compound, space group, functional, mean atomic volume [Å^3/atom], observed
Rh3CuZn2, Cmmm, r²SCAN, 13.1, -
FeTa2S6, Cm, vdW-DF-cx, 17.9, -
ordered Zn0.25Hg0.75Te, Pmn21, Stillinger-Weber (force field), 32.3, -
Ag2GeS2Se, Cmc21, HSE06, 23.8, -
AgCr2CuS6Sb, C2, MACE-MPA-0 (machine-learned potential), 22.1, -
zirconium sulfide Zr2S3, C2/m, r²SCAN, 20.5, -
Sc8Ag3AuHg2Al2, Cm, r²SCAN, 20.2, -
ordered In0.5Al0.5Cl3, C2, r2SCAN+D3(BJ), 24.5, -
InGa3As3Bi, Cm, PET-OMat-S (machine-learned potential), 27.3, -
ordered Ga0.7Al0.3, C2/m, GGA-PBEsol, 17.1, -
LiO3Sb, R-3c, HSE06, 10.3, LiO3Sb (Pnna): volume = 10.78 Å³/atom (diffraction)
CoV2Se4, C2/m, r²SCAN, 16.8, -
Co4NiPtAl6, C2/m, r2SCAN+rVV10, 12.0, -
intermetallic Ta4CrRh, P2/m, PET-OMat-S (machine-learned potential), 16.5, -
intermetallic Pt8AgAu, P2/m, r²SCAN, 15.6, -
ordered Hf0.8Zr0.2S0.8Se1.2, Cm, r2SCAN+D3(BJ), 24.2, -
titanium indium selenide Ti3In2Se6, C2/m, MACE-MPA-0 (machine-learned potential), 23.8, -
Ba2O, P4/nmm, r2SCAN+SOC, 41.6, -
silver indium hafnium sulfide AgInHfS3, Cmcm, GGA-PBEsol, 22.4, -
ordered Cs0.5Rb0.5Sn2Br5, I422, vdW-DF-cx, 32.4, -
LaO12Sb2Sn2Y, P31m, SevenNet-0 (machine-learned potential), 14.4, -
titanium molybdenum gallium carbide TiMo3Ga2C2, P3m1, r²SCAN, 13.2, -
intermetallic Co2FeNi6, P-1, MACE-MPA-0 (machine-learned potential), 11.1, -
ordered Zn0.25Cd0.5Hg0.25Te, P-42m, MACE-MPA-0 (machine-learned potential), 35.0, -